formula	symmetry	case	theory	remark	result	expt.
ZnPb2S3	Immm	at the lattice parameters of Pb2CdS3	hybrid DFT (HSE06)	-	theoretical smallest direct gap 1.668 eV	-
WZrK2O6	Fm-3m	-	DFT (PBEsol)	-	theoretical smallest direct gap 1.877 eV	-
TiHfSSe3	P3m1	at 1.5 GPa	hybrid DFT (HSE06)	doubtful	theoretical smallest direct gap 0.729 eV	-
ordered Mg0.5Hg0.5S	Cm	-	DD-RSH-CAM	-	theoretical smallest direct gap 2.619 eV	-
BiSb3O8	C2	+3% (001) biaxial strain, out-of-plane dimension fixed	DFT (PBEsol)	-	theoretical smallest direct gap 2.168 eV	-
Zn2GeO4	Cmmm	at the lattice parameters of Zn2SnO4	DFT (r2SCAN)	-	theoretical smallest direct gap 1.206 eV	unstrained Zn2GeO4 (R-3): band gap = 4.68 eV
In3BN3P	P3m1	+2% equibiaxial strain in (11-20)	HISS	-	theoretical smallest direct gap 0.389 eV; energy relative to the unstrained cell 11.72 meV/atom; mean in-plane stress, positive in tension 6.381 GPa	-
ZnNaRbSe2	I-4m2	-	PBEsol+D3	-	theoretical smallest direct gap 1.362 eV	-
BiAlO3	C2/m	-	evGW0@r2SCAN	-	theoretical smallest direct gap 4.741 eV	-
HfGeO4	I41/a	+2.4% biaxial strain in the (001) plane	DFT-LDA	-	theoretical smallest direct gap 3.900 eV	-
Ag4KCsRb2Te4	C2/m	-	DSH	-	theoretical smallest direct gap 1.823 eV	-
ZrSn2S3Se3	P3m1	on the lattice of ZrPt2S3Se3	evGW0@r2SCAN	-	theoretical smallest direct gap 1.641 eV	-
NbAlO4	Pnc2	+0.8% [100] uniaxial strain	vdW-DF-cx	-	theoretical smallest direct gap 3.314 eV	-
VNa3S2Se2	Cmm2	-	RS-DDH	-	theoretical smallest direct gap 4.673 eV	-
KAsTe2	R3m	-	DD-r2SCANH	-	theoretical smallest direct gap 1.587 eV	-
Al3GaSbAs3	P3m1	-	hybrid DFT (HSE06)	-	theoretical smallest direct gap 0.706 eV	-
SrO3	Aea2	shear strain of +3% between the [100] and [010] directions	DFT (r2SCAN)	-	theoretical smallest direct gap 2.881 eV	-
wurtsalt ZnZrN2	P3m1	-1.5% biaxial strain in the (0001) plane	HSEsol	-	theoretical smallest direct gap 3.684 eV	-
Al3Ga2InAs6	P3m1	-	hybrid DFT (HSE06)	-	theoretical smallest direct gap 1.365 eV	-
anatase-type ZrO2	-	+1.2% equibiaxial strain in (110)	CAM-B3LYP	-	theoretical smallest direct gap 8.994 eV	unstrained ZrO2 (monoclinic, P21/c): smallest direct gap = 5.3 eV (electron energy loss spectroscopy)
B20 RuGe	-	+1% [111] uniaxial strain	evGW@r2SCAN	doubtful	theoretical smallest direct gap 0.447 eV	unstrained RuGe (B20 cubic, P213): band gap = 0.15 eV (ceramic, electrical resistivity)
Cd2MgTe3	Cmc21	-2.25% [001] uniaxial strain	TM	-	theoretical smallest direct gap 1.642 eV	-
MgGeF6	Fm-3m	-	hybrid DFT (HSE06)	-	theoretical smallest direct gap 8.352 eV	-
CdSr2Se3	Immm	-	DFT (PBEsol)	-	theoretical smallest direct gap 1.423 eV	-
MgSbSe2I	C2/m	+1.6% uniaxial strain along [100], other dimensions held	hybrid DFT (HSE06)	-	theoretical smallest direct gap 1.924 eV	-
MgCd4S2Se3	R3m	-	hybrid DFT (HSE06)	-	theoretical smallest direct gap 1.829 eV	-
SnAu2BeS4	I-4	at the lattice parameters of BeAg2SnS4	B1WC	-	theoretical smallest direct gap 0.895 eV	-
ordered Ga0.4Al0.6P	I-4m2	-	DFT-LDA	-	theoretical smallest direct gap 1.504 eV	-
Zn2Sr2OSe2F2	I4/mmm	-	DFT-LDA	-	theoretical smallest direct gap 2.040 eV	-
ordered Zn0.75Cd0.25Te	Amm2	-	WC	-	theoretical smallest direct gap 1.042 eV	-
LaCaSbTe	R3m	-	hybrid DFT (HSE06)	-	theoretical smallest direct gap 1.568 eV	-
RbAu2PS4	I222	-	hybrid DFT (HSE06)	-	theoretical smallest direct gap 2.978 eV	-